First-principles data

cubic Br3 Cs1 In1 (space group Fm-3m, #225)
functional: PBEsol+D3(BJ)
calculated lowest direct bandgap: 1.137 eV

LiCuAl2Se4 (space group I-4)
functional: DD-RSH-CAM
calculated lowest direct bandgap: 3.693 eV

Al3P2As (space group C2/m)
functional: PBEsol
calculated lowest direct bandgap: 0.588 eV

tetragonal ordered CdS0.2Te0.8 (space group I-4, #82), sheared by +1.12% between the [001] and [110] axes
functional: AM05
calculated lowest direct bandgap: 0.804 eV

tetragonal ordered Ge0.5Si0.5C (space group P-4m2, #115)
functional: PBE0
calculated lowest direct bandgap: 3.487 eV

trigonal Ba1 Be2 P2 (space group P-3m1, #164)
functional: HSEsol
calculated lowest direct bandgap: 1.002 eV

sphalerite (ZnS), (110) biaxial strain, ε = +1%
functional: HSE06
calculated lowest direct bandgap: 3.265 eV
experiment: unstrained ZnS (F-43m): band gap = 3.7 eV (295 K, optical transmission)

rhombohedral Al5 As1 P2 Sb2 (space group R3m, #160), constrained to the Ga5P2AsSb2 lattice
functional: r2SCAN
calculated lowest direct bandgap: 0.952 eV

trigonal Hg1 Te3 Zn2 (space group P3m1, #156)
functional: RS-DDH
calculated lowest direct bandgap: 0.917 eV

rhombohedral Ge1 Sb1 Se3 (space group R-3, #148), +1% [1-100] uniaxial strain
functional: sX-LDA
calculated lowest direct bandgap: 0.348 eV

tetragonal ordered Sn0.5Ge0.5O2 (space group I-4m2, #119)
functional: HSE06
calculated lowest direct bandgap: 3.775 eV

monoclinic Cu2 Ge1 Hg1 S2 Te2 (space group C2, #5), under biaxial strain of +2% in the (010) plane, other dimensions fixed
functional: HSE06
calculated lowest direct bandgap: 0.650 eV
elastic strain energy: 7.136 meV/atom
mean in-plane stress (negative in compression): 2.281 GPa

rhombohedral Cd1 Pb1 Se2 (space group R-3m, #166)
functional: GW (G0W0 from r²SCAN)
calculated lowest direct bandgap: 1.345 eV

Sr2Mn2OSe2F2 (space group I4/mmm)
functional: vdW-DF2
calculated lowest direct bandgap: 0.578 eV

trigonal Al1 In2 N1 P2 (space group P3m1, #156)
functional: TASK
remark: doubtful: the gap is so narrow that the bands may be crossed or inverted
calculated lowest direct bandgap: 0.073 eV

rhombohedral Ge1 Sc2 Te4 (space group R-3m, #166), (0001) biaxial strain, ε = +0.5%
functional: rVV10
calculated lowest direct bandgap: 1.025 eV

rhombohedral ordered BaS0.5Se0.5 (space group R3m, #160)
functional: HSE06
calculated lowest direct bandgap: 3.266 eV

Li2PbGeCl6 (space group R3)
functional: GW (G0W0 from HSE06)
calculated lowest direct bandgap: 5.994 eV

trigonal Al1 As1 Ga1 Sb1 (space group P3m1, #156), under biaxial strain of -3.6% in the (0001) plane, other dimensions fixed
functional: HSE06
calculated lowest direct bandgap: 1.197 eV

Li3As (space group Fm-3m)
functional: HSE06
calculated lowest direct bandgap: 3.357 eV

rhombohedral Al1 B1 N2 (space group R3m, #160), under 4.5 GPa pressure
functional: B1WC
calculated lowest direct bandgap: 5.286 eV

BeZn2STe2 (space group P63mc)
functional: HSE06
calculated lowest direct bandgap: 1.468 eV

tetragonal Na2 Rb2 S1 Te1 (space group P4mm, #99)
functional: PBEsol+D3(BJ)
calculated lowest direct bandgap: 2.123 eV

cubic KTaO3, sheared by +3.6% between the [001] and [110] axes
functional: HSE06
calculated lowest direct bandgap: 4.017 eV
experiment: unstrained KTaO3 (Pm-3m): smallest direct gap = 4.15 eV (295 K, spectroscopic ellipsometry)